Calculated properties

At the RPBE level, rhombohedral FeBiO$_{3}$ (-4.5% biaxial strain in the (0001) plane, other dimensions held) (remark: not the ground state) shows a magnetic moment per atom of 0.62 μB/atom. As measured, FeBiO3 (perovskite) has a saturation moment per atom of 0.01 μB (in a saturating field, 5 K, weak ferromagnetism of canted antiferromagnet, epitaxial film, SQUID magnetometry).

At the optB88-vdW level, NiBaSe$_{2}$ (space group R$\bar{3}$m) (+2% biaxial strain in the (0001) plane, other dimensions held) shows a magnetic moment per atom of 0.00 μB/atom.

According to HSE06, Pb2FeTaO6 (space group Fm-3m) (spins alternating (111) planes) has a magnetic moment per atom of 0.00 μB/atom.

According to GGA-PBE, A15 AlV$_{3}$ (spins alternating (111) planes) has a magnetic moment per atom of 0.00 μB/atom.

According to AM05, MnBiO$_{3}$ (space group R3m) has a magnetic moment per atom of 0.80 μB/atom. In experiments on MnBiO3 (monoclinic distorted perovskite, C2/c), the saturation moment per atom is 0.72 μB (ceramic, 5 K, magnetometry).

According to GGA-PBEsol, CoRh (space group P$\bar{6}$m2) (+1% biaxial strain in the (11-20) plane) has a magnetic moment per atom of 1.21 μB/atom.

According to PBE+D3+U, MgTm (space group Pm$\bar{3}$m) has a magnetic moment per atom of 0.69 μB/atom.

According to GGA-PBEsol, AgNi (space group P$\bar{6}$m2) (remark: doubtful) has a magnetic moment per atom of 0.13 μB/atom.